When ZrWO4 in Pc is calculated with PET-MAD-S 1.6 (machine-learned potential), the bulk modulus B is 209 GPa.
We ran HISS on CsBe4P3 in P4/mmm, no. 123 (at 4 GPa) and found that its calculated band-gap energy is 1.6 eV.
When SrCuSn in P63/mmc, no. 194 is calculated with DFT (PBEsol), the bulk modulus B is 47 GPa.
When TaTe4 in P4/mcc (+0.8% uniaxial strain along [001]) is calculated with DFT (PBEsol), the volume per atom is 29 A^3/atom. When unstrained TaTe4 (P4cc) is measured, the volume is 28.89 Å³/atom (diffraction).
We ran AM05 on Na2LiRhH6 in P-3m1, no. 164 (-1.6% biaxial strain in the (0001) plane) and found that its strain energy per atom is 1.400 meV/atom and its mean in-plane normal stress in the tension-positive convention is -1.007 GPa.
When BaMnGe in P4/nmm, no. 129 (-3% biaxial strain in the (100) plane) is calculated with r2SCAN meta-GGA (remark: doubtful: this method may have relaxed the cell to another structure than the given one), the cell length c is 9.769 angstrom and the mass density is 4.841 g/cc. Experimentally, unstrained BaMnGe (P4/nmm) has a = 4.521, c = 7.906 Å (diffraction).
When MgSc2GeO6 in R3, no. 146 is calculated with HSE06 hybrid DFT, the calculated smallest valence-to-conduction band gap at the same k-point is 6.278 eV.
When ordered Sc0.8In0.2N in I4/m, no. 87 is calculated with DFT (PBEsol), the volume per atom is 11 A^3/atom.
When LaAgMo2O8 (silver lanthanum molybdate) in I-4, no. 82 is calculated with MS1, the calculated smallest valence-to-conduction band gap at the same k-point is 2.693 eV.
We ran DFT (PBEsol) on ordered Al0.25Sc0.25In0.5N in Cm, no. 8 (remark: without LO-TO splitting) and found that its highest phonon wavenumber at q = 0 (without LO–TO splitting) is 623 1/cm.
When NbPt2 in P6/mmm, no. 191 (at 12 GPa) is calculated with vdW-DF-cx, the lowest q = 0 optical phonon frequency ν_opt (minus sign if imaginary) is 44.84 1/cm.
We ran TASK on wurtzite zinc telluride (at 2 GPa) and found that its calculated band-gap energy is 2.7 eV. Experiment gives ZnTe (P63mc) a band gap of 2.3 eV (nanostructure, micro-photoluminescence of single nanowires at room temperature).
When PtTe2 in P-3m1 (-1.6% biaxial strain in the (0001) plane) is calculated with HSE06 hybrid DFT, the lowest q = 0 optical phonon frequency ν_opt (minus sign if imaginary) is 126.1 1/cm.
When BaPtGe3 in I4mm is calculated with HISS+SOC, the volume per atom is 21 A^3/atom. When it is measured, the volume is 21.31 Å³/atom (293 K, diffraction).
When SrB2HfO6 in R-3c, no. 167 is calculated with r2SCAN meta-GGA, the mass density is 5.232 g/cc, the mean NN distance is 1.564 angstrom, the length of lattice vector a is 5.018 angstrom, the cell length c is 33.51 angstrom and the average Sr-site bond length (6 nearest neighbors) is 2.575 angstrom.
When Mg3Al3Sb3SO2 in Cm (on the lattice of Cd3Al3Sb3SO2) is calculated with SevenNet-l3i5 (machine-learned potential) (remark: without LO-TO splitting), the highest phonon wavenumber at q = 0 (without LO–TO splitting) is 556 1/cm.